Simulation summary

In the lab, Bi2 O3 (P-421c) shows a volume of 16.91 Å³/atom (diffraction).
Q: What does r²SCAN give for Bi2 O3 (I-43d)?
A: The atomic volume is 21.9 Å³ per atom.

Task: estimate the r²SCAN result for La6 Rh5 (P-31m).
Answer: shear modulus G 22 GPa and tensile modulus 60 GPa

Task: estimate the HSE06 result for Al25 N27 Y2 (Imm2).
Answer: bandgap calculated with spin–orbit coupling (SOC) 3.86 eV

Q: What does r²SCAN give for a (110)-oriented surface of Nb4 O24 Sn7 (P2/m) (remark: may be polar)?
A: The E_surf is 1.45 J/m².

Task: estimate the r²SCAN result for Ge3 O9 Y2 (P6_3/m).
Answer: bulk modulus B 78 GPa

Q: What does r²SCAN give for a (001)-oriented surface of C1 Ge2 Sc4 (I4/mmm)?
A: The r2SCAN E_ads(NH3, molecular) is -1.07 eV.

Q: What does r2SCAN+rVV10 give for KNa3Pb4Te2Se4 (R-3m)?
A: The atomic volume is 30.1 Å³ per atom.

Q: What does r²SCAN give for As1 Ca3 Cs1 Si1 (P4/nmm)?
A: The atomic volume is 33.1 Å³ per atom.

Task: estimate the r²SCAN result for Fe3 Pd1 (P4/nmm).
Answer: ΔH_f -0.04 eV/atom

Task: estimate the r2SCAN+rVV10 result for AgCuGa2Te2Se2 (C2).
Answer: ΔH_f -0.40 eV/atom

Q: What does r²SCAN give for BiAl(BO3)2 (P63/m)?
A: The shear modulus G is 58 GPa and the tensile modulus is 156 GPa.

Experimentally, As2 Pt1 (Pa-3) has a bulk modulus of 220 GPa (high-pressure equation of state).
Q: What does r2SCAN+rVV10 give for As2 Pt1 (Pbca)?
A: The bulk modulus B is 153 GPa.

When ThGe (Fm-3m) is measured, the volume is 27.72 Å³/atom (diffraction).
Task: estimate the r²SCAN result for ThGe (I41md).
Answer: atomic volume 28.4 Å³ per atom

Task: estimate the HSE06 result for Co1 O56 P7 Pb21 V6 (R3).
Answer: theoretical E_gap 2.82 eV

Task: estimate the r²SCAN result for Al4SnSb2Te (P-42m).
Answer: ε_static (point-charge screening) 12.3

Q: What does r²SCAN give for Al2 O5 V1 (Cmcm)?
A: The atomic volume is 9.9 Å³ per atom.